Simulation summary

## MgZn3O4 (Pmm2), at a pressure of 5 GPa
DFT-PBEsol results
remark: doubtful
mean electronic dielectric constant ε∞: 4.384
zero-frequency electronic refractive index (directional average): 2.094

## ZrTiO4 (zirconium titanate) (I-4m2), biaxially strained by +1% in the (001) plane
DFT (LDA) results
mean electronic dielectric constant ε∞: 5.641
zero-frequency electronic refractive index (directional average): 2.375
linear birefringence (e-ray index minus o-ray index): -0.152
measured: ZrTiO4 (Pbcn): refractive index = 2.2 (film, at 500 nm)

## TaNbN2 (Imm2)
DFT-PBEsol results
remark: doubtful
mean electronic dielectric constant ε∞: 22.79
zero-frequency electronic refractive index (directional average): 4.773

## B1 silver monochloride
DFT-PBEsol results
mean electronic dielectric constant ε∞: 5.529
zero-frequency electronic refractive index (directional average): 2.351
linear birefringence (e-ray index minus o-ray index): 0.000
measured: electronic permittivity = 4 (table mostly at 300 K), refractive index = 2.071 (at 589.3 nm)

## BaSnO3 (barium metastannate) (Cmmm), cell parameters taken from PbSnO3
DFT-PBE results
remark: doubtful
mean electronic dielectric constant ε∞: 5.070
zero-frequency electronic refractive index (directional average): 2.252
measured: unstrained BaSnO3 (cubic perovskite, Pm-3m): electronic permittivity = 3.3 (single crystal), refractive index = 2.35 (single crystal, at 355 nm)

## CsPbBr2I (P4/mmm), +1.6% uniaxial strain along [110], other dimensions held
DFT-PBEsol results
remark: doubtful: the k-mesh, or the interpolation on it, may be too coarse
mean electronic dielectric constant ε∞: 4.510
zero-frequency electronic refractive index (directional average): 2.124

## wurtzite AlN (P63mc), +0.8% biaxial strain in the (10-10) plane
DFT (LDA) results
mean electronic dielectric constant ε∞: 4.553
measured: unstrained AlN (P63mc): electronic permittivity = 4.6

## WSeTe (P-6m2), biaxially strained by -0.75% in the (0001) plane
PBE+D3(BJ) results
remark: doubtful
mean electronic dielectric constant ε∞: 15.70
zero-frequency electronic refractive index (directional average): 3.963

## Janus SnSSe (P3m1)
PBE+D3(BJ) results
remark: doubtful
mean electronic dielectric constant ε∞: 10.22

## Sr2CaF6 (Immm)
DFT-PBE results
mean electronic dielectric constant ε∞: 2.265

## In2SbI (P63mc), biaxially strained by +1% in the (0001) plane
PBE+D3(BJ) results
remark: doubtful
mean electronic dielectric constant ε∞: 11.89
zero-frequency electronic refractive index (directional average): 3.449

## TiO2 (P42/nmc), on the lattice of HfO2
DFT-PBE results
mean electronic dielectric constant ε∞: 8.743
zero-frequency electronic refractive index (directional average): 2.957
linear birefringence (e-ray index minus o-ray index): -0.613
measured: unstrained TiO2 (anatase, I41/amd): refractive index = 2.52 (mean index); unstrained TiO2 (rutile, P42/mnm): electronic permittivity = 7.37 (weighted mean over directions), size of the birefringence = 0.279 (single crystal, at 650 nm)